Calculated properties

Q: What does r2SCAN give for lithium zirconium nitride [P-3m1]?
A: The field gradient Vzz at N is 0.45 10²¹ V/m², the asymmetry η of the gradient at N is 0.00 and the quadrupole coupling of ¹⁴N is 0.221 MHz.

Q: What does r2SCAN give for BaSr2Ag4(112) surface [Immm]?
A: The surface energy is 0.53 J/m².

Task: estimate the Boltzmann equation in PET-OMat, on a structure that the potential relaxed and DFT didn't result for LiGaGeO4 [Imma] (temperature: 300).
Answer: share of the lattice thermal conductivity that is tunnelling between modes at 300 K by the Boltzmann equation in a learned potential 4.00 %, share of the heat-carrying phonons' scattering that is by four-phonon collisions at 300 K by the Boltzmann equation in a learned potential 3.0 %, free path beyond which half of the heat is carried at 300 K by the Boltzmann equation in a learned potential 63.2 nm, lattice thermal conductivity along a at 300 K by the Boltzmann equation in a learned potential 13.11 W/(m K), lattice thermal conductivity along b at 300 K by the Boltzmann equation in a learned potential 11.75 W/(m K) and lattice thermal conductivity along c at 300 K by the Boltzmann equation in a learned potential 12.86 W/(m K)

Q: What does r2SCAN give for TlTi3Te6 [P-3m1]?
A: The volume is 28.7 Å³ per atom.

Q: What does PBEsol, for the best-conducting or the mean polarisation give for LiSr3Tl [Cmcm] (wavelength: 555, thickness: 200)?
A: The energy of the lowest plasmon for the best-conducting or the mean polarisation is 6.09 eV.

Task: estimate the Boltzmann equation in r2SCAN+U result for Sr6MnSc(BO3)6 [P-1] (remark: without scattering by spins).
Answer: ratio of the best direction's lattice thermal conductivity to the worst's at 300 K by the Boltzmann equation in r2SCAN+U 1.24, lattice thermal conductivity in its worst direction at 300 K by the Boltzmann equation in r2SCAN+U 2.11 W/(m K) and mean lattice thermal conductivity in r2SCAN+U at 300 K 2.30 W/(m K)

Task: estimate the r2SCANh, of the electrons alone, at long wavelengths result for holmium stannate pyrochlore.
Answer: birefringence 0.000 and refractive index 1.960

Q: What does BSE on r2SCAN give for cadmium arsenate [P21/c]?
A: The linear dichroism of the O K edge is 2.04 Mb and the depth of the O K edge's first peak under the conduction band by the Bethe-Salpeter equation is -1.6 eV.

In the lab, HfNiSn (F-43m) shows a thermal conductivity of 7 W/(m K) (half-Heusler, MgAgAs type, 298 K).
Q: What does HSE06 give for half-Heusler hafnium nickel tin (temperature: 300)?
A: The lattice thermal conductivity in its best direction at 300 K by the Boltzmann equation in HSE06 is 18.84 W/(m K), the mean lattice thermal conductivity with one isotope of each element at 300 K by the Boltzmann equation in HSE06 is 19.77 W/(m K), the share of the heat-carrying phonons' scattering that is by four-phonon collisions at 300 K by the Boltzmann equation in HSE06 is 3.4 %, the free path beyond which half of the heat is carried at 300 K by the Boltzmann equation in HSE06 is 70.2 nm, the lattice thermal conductivity along a at 300 K by the Boltzmann equation in HSE06 is 18.84 W/(m K) and the lattice thermal conductivity along b at 300 K by the Boltzmann equation in HSE06 is 18.84 W/(m K).

Task: estimate the r2SCAN+rVV10 result for ordered Hg0.2Cd0.8Se(11-20) surface [R3m].
Answer: ionization potential 5.82 eV

Q: What does r2SCAN+rVV10 give for Y4ZnTe3 [Cmcm]?
A: The density is 6.05 g/cm³, the energy above competing phases is 41 meV/atom, the cohesive energy is 4.59 eV/atom and the states at Fermi level is 0.50 per eV per atom.

Q: What does HSE06 give for Lu2O2(O2) [C2/m]?
A: The calculated least direct gap is 5.96 eV.

Task: estimate the r2SCAN result for Bi3W2SbO12 [P1].
Answer: net magnetic moment 0.00 μB per atom

Q: What does r2SCAN+U give for Y2FeGaO6 [P21/c]?
A: The shear modulus is 93 GPa and the Young's modulus is 240 GPa.

Task: estimate the r2SCAN result for Ti2B3 [Cmcm].
Answer: volume 9.3 Å³ per atom

Q: What does DD-RSH-CAM with spin-orbit coupling give for Sc2ZrO5 [Cmcm]?
A: The calculated excess of the least direct gap over the band gap by DD-RSH-CAM is 0.11 eV.

Q: What does r2SCAN, from the Fermi surface give for Pd4Ag3 [Immm]?
A: The mean plasma frequency is 5.42 eV.

Task: estimate the HSE06 result for CuHg2BS4 [I-4].
Answer: calculated band gap 1.33 eV

Task: estimate the r2SCAN result for In2(CN2)3 [R-3c].
Answer: net magnetic moment 0.00 μB per atom

Q: What does r2SCAN give for Zr4Se [P2/c]?
A: The volume is 23.6 Å³ per atom.

Q: What does r2SCAN+rVV10 give for P4O7S(110) surface [P-1]?
A: The surface energy is 0.16 J/m².

Q: What does G0W0@r2SCAN give for alpha-Bi2O2(SeO3) [Aem2]?
A: The electrons' onset of fast impact ionisation by G0W0 is 7.73 eV, the calculated band gap by G0W0, as the ionisation rates use it is 4.67 eV, the holes' onset of fast impact ionisation by G0W0 is 6.6 eV and the lifetime of electrons 15 eV above the conduction bottom by G0W0 is 1.03 fs.

Task: estimate the r2SCAN result for CaMg(PO4)F [C2/c].
Answer: lattice thermal conductivity along a at 300 K by the Boltzmann equation in r2SCAN 1.93 W/(m K), lattice thermal conductivity along b at 300 K by the Boltzmann equation in r2SCAN 2.07 W/(m K), lattice thermal conductivity along c at 300 K by the Boltzmann equation in r2SCAN 1.94 W/(m K), free path beyond which half of the heat is carried at 300 K by the Boltzmann equation in r2SCAN 1.7 nm, mean lattice thermal conductivity with one isotope of each element at 300 K by the Boltzmann equation in r2SCAN 2.03 W/(m K) and share of the heat-carrying phonons' scattering that is by four-phonon collisions at 300 K by the Boltzmann equation in r2SCAN 20.0 %

Q: What does r2SCAN+rVV10 give for Rh2Se3 [Pbcn]?
A: The volume is 18.1 Å³ per atom.

Task: estimate the HSE06 result for Zr3SnO8 [P2] (temperature: 300).
Answer: lattice thermal conductivity along c at 300 K by the Boltzmann equation in HSE06 10.00 W/(m K)

Q: What does r2SCAN give for AgCuZnSnTe4 [I-4]?
A: The volume is 30.4 Å³ per atom.

Measurements on Cu2MgSiS4 (Pmn21) find a band gap of 3.2 eV (powder, UV/Vis/NIR diffuse reflectance).
Task: estimate the HSE06 result for Cu2MgSiS4 [Pmn21].
Answer: calculated band gap 3.11 eV

Q: What does r2SCAN give for Y4SnN3 [P63/mmc]?
A: The volume is 17.6 Å³ per atom.

Task: estimate the r2SCAN+rVV10, with independent particles result for MgSnSb2 [I41/amd].
Answer: film's extinction coefficient k at 193 nm 2.21 and film's refractive index n at 193 nm 0.92

Task: estimate the r2SCAN+U result for SnV3O9 [P-1] (remark: the magnetic order is undecided).
Answer: largest atomic moment 0.66 μB, magnetisation 0.06 T and lead of parallel spins over the best other order 0.0 meV per magnetic atom

Q: What does r2SCAN+rVV10 give for SrNi2Ge [P63/mmc]?
A: The formation energy is -0.41 eV per atom.

Experiment gives Ti2AlC (P63/mmc) a bulk modulus of 144 GPa (MAX phase).
Q: What does r2SCAN give for Ti2AlC MAX phase [P63/mmc]?
A: The bulk modulus is 147 GPa.